Computed values

Formula  Space group  System  Functional  Atomic volume [Å^3/atom]  lab value
Na2NiVO4  C2/m  -  PBE  10.5  -
tsumoite (BiTe)  -  -  PBE+D3(BJ)  33.7  volume 33.89 Å³/atom (diffraction)
WN  P63mc  -  PBE  11.9  WN (P-6m2): volume 10.23 Å³/atom (diffraction)
RuCuAl4  Cmmm  -0.5% biaxial strain in the (100) plane  SevenNet-l3i5 (machine-learned potential)  14.1  -